compound & symmetry & case & functional & remark & result & experiment \\
\hline
CrMnPd6 & P4/mmm & Sb substituting for Cr, 1 in 4 & N12 & doubtful: it includes the strain energy of another functional's geometry & substitution energy -2.1 eV & - \\
Hg2GeTe4 & Fmm2, No. 42 & - & r²SCAN & - & calculated energy gap 0.8 eV & Hg2GeTe4 (I-4): band gap 0.4 eV (polycrystal, Goldsmid-Sharp estimate from the measured Seebeck maximum) \\
indium monosulfide (InS) & - & 2D sheet & PBE0@PBE & - & CBM depth below vacuum 3.9 eV & - \\
Hf2Ti2GeSi7 & C2 & Zn substituting for Ge, 1 in 4 & r²SCAN & - & lattice parameter along the a axis 8.751 angstrom; cell length b 8.485 angstrom; lattice constant c 4.941 angstrom; mean distance between the dopant and its 14 nearest neighbours 2.894 angstrom; volume change per atom 0.153 % & - \\
NbMo3C2N2 & P-6m2, No. 187 & neutral N vacancy (V(N)), 32-site supercell & mBEEF & - & average DOS within approximately ±0.4 eV of the Fermi level 0.309 states/eV per atom & - \\
RuPtNi2Al4 & P4/mmm, No. 123 & Au at the Ni position (Au(Ni)) (site 1 of 2), substituted fraction x = 1/8 & LDA & - & average DOS within approximately ±0.4 eV of the Fermi level 0.393 states/eV per atom & - \\
Ba2Sr3Pd & Immm, No. 71 & (100)-oriented surface, thickness t = 6.6 Å & r²SCAN & - & average DOS within approximately ±0.2 eV of the Fermi level 1.159 states/eV per atom & - \\
Sc4Rh3Cu & P4/mmm & (110) surface, 9.0 Å film & r2SCAN+SOC & doubtful: it includes the strain energy of another functional's geometry & specific surface energy 1.6 J/m² & - \\